Computed values

Crystal; Space group; System; Method; Remark; Result; experiment
BaPdTe; F-43m; on the lattice of CaPdTe; PBEsol; -; computed electronic band gap 0.73 eV; -
ordered CdS0.2Te0.8; R3m; +1.6% uniaxial deformation along [1-100]; PBEsol; -; min. optical phonon freq. at Γ (imag. as negative) 20.68 cm⁻¹; -
Ag2ZnSn; I-4m2; -; r²SCAN; doubtful; c-axis resistivity–mean free path product 9.504 10⁻¹⁶ Ω m²; -
Ga4Al2AsP5; Cm; -; r²SCAN; -; "ε_∞ (isotropic average) 8.787; isotropically averaged refractive index n(λ → ∞) 2.964"; -
BiSbTe2S; P2/m; -; r2SCAN+D3(BJ); -; formation enthalpy -0.29 eV per atom; -
SiGeO4; P1; -; r²SCAN; -; static k value 5.2; -
WMo2Mn; F-43m; -; r2SCAN+SOC; -; density of electronic states g(E) within roughly 0.2 eV on either side of the Fermi level 0.887 states/eV per atom; -
K2TaNb5O16; P1; -; r²SCAN; -; volume 13.2 Å3/atom; -
Pb2HfO4; P42/mbc; -; PBEsol; -; static k value 17.2; -
RhP; P63/mmc; -; r²SCAN; -; "density of electronic states g(E) within roughly 0.2 eV on either side of the Fermi level 0.566 states/eV per atom; mean magnitude of the group velocity on the Fermi surface 5.868 10⁵ m/s"; -
Sr2Ga2Al2TeS7; Cm; -1.2% uniaxial deformation along [100]; HSE06; -; computed E_g (direct) 3.804 eV; -
TlSe-type InGaTe2; I4/mcm; at 1 GPa; r²SCAN; -; "a-axis lattice constant 8.398 angstrom; c-axis length 6.735 angstrom; ρ_calc 6.149 g/cm³; avg. NN distance r_NN 2.826 angstrom; shortest In–X distance (X in the first shell) 3.368 angstrom; longest In–X distance (X = first-shell neighbor) 3.537 angstrom"; -
CaO; -; under uniaxial strain of +3% in the [110] direction, other dimensions fixed; LDA (VWN); -; computed E_g (direct) 3.796 eV; unstrained CaO (Fm-3m): smallest direct gap 7.08 eV (assigned to Γ though others put the least direct gap at X, at an unstated temperature)
AlNbO4; I-4m2; I-4m2 before relaxation; PBEsol; doubtful; effective mass of electrons 0.53 m_e; -
CuAu-ordered GaAlN2; P-4m2; at 8 GPa; PBEsol; without LO-TO splitting; highest Γ-point phonon frequency 719 cm⁻¹; -
Li2RaSiSe4; I-42m; -; HSE06; -; effective mass of electrons 0.40 m_e; -
MgPtCuTl; F-43m; -; PBEsol; -; "density of electronic states g(E) within roughly 0.2 eV on either side of the Fermi level 0.307 states/eV per atom; mean magnitude of the group velocity on the Fermi surface 10.83 10⁵ m/s; c11 113.8 GPa; c12 116.4 GPa; c44 54.37 GPa"; -
B2 VRu; -; +4.5% uniaxial deformation along [111]; LDA; -; volume 13.0 Å3/atom; unstrained VRu (Pm-3m): volume 13.37 Å³/atom (diffraction)
Cd2AlNO2; Cmc21; -; r²SCAN; doubtful; static k value 10.0; -
KNaLiAlH6; F-43m; -; TASK; -; hole conductivity effective mass (directional harmonic mean) 0.763 m_e; -
YScIn2N4; P2/m; -; PBEsol; -; "min. optical phonon freq. at Γ (imag. as negative) 105.6 cm⁻¹; ε_∞ (isotropic average) 9.049; isotropically averaged refractive index n(λ → ∞) 3.008"; -
Zn6S3Te2Se; C2; -; revTPSS; -; computed electronic band gap 1.28 eV; -
La4NiPt3Si4; C2; pressurized to 1.5 GPa; PBEsol; without LO-TO splitting; highest Γ-point phonon frequency 351 cm⁻¹; -
27R-SiC; -; +1.6% equibiaxial strain in (0001); HSE06; -; computed electronic band gap 2.83 eV; unstrained SiC (6H, P63mc): band gap 3.03 eV (0 K, indirect)